Computed values

Sn2Sr [P-3m1] | SG4 | atomic volume: 31.9 Å³ per atom
CdRh2In [Fm-3m] | SevenNet-0 (machine-learned potential) | atomic volume: 16.9 Å³ per atom
Mo2TaW2N5 [P3m1] | DFT (PBEsol) | atomic volume: 10.1 Å³ per atom
GaI2 [C2/m] | DFT-LDA | atomic volume: 37.0 Å³ per atom; vs observed: GaI2 (R3c): volume = 39.97 Å³/atom (diffraction)
TiZr3SSe7 [P3m1], +1% biaxial strain in the (0001) plane | HSE06+D3 | atomic volume: 25.1 Å³ per atom
Co2Pb2Sr [I4/mmm] | SevenNet-0 (machine-learned potential) (remark: doubtful: it relaxed to a cell whose proportions differ from the given one's by over 8%) | atomic volume: 22.8 Å³ per atom
Ag2SrTe2 [P-3m1] | PET-OMat-S (machine-learned potential) | atomic volume: 29.9 Å³ per atom
MgInGaO4 [R3m] | SevenNet-l3i5 (machine-learned potential) | atomic volume: 12.1 Å³ per atom
Ti5V [P-62m] | DFT (PBEsol) | atomic volume: 16.1 Å³ per atom
CdCs2P2Zn [P-6m2] | HSE06 hybrid DFT | atomic volume: 31.1 Å³ per atom
Sr2FeTaO6 [Fm-3m] | DFT (PBEsol) (remark: not the ground state) | atomic volume: 12.4 Å³ per atom; vs observed: Sr2FeTaO6 (P21/c): volume = 12.57 Å³/atom (diffraction)
CuAu-ordered AlGaN2, under 3 GPa | WC | atomic volume: 10.9 Å³ per atom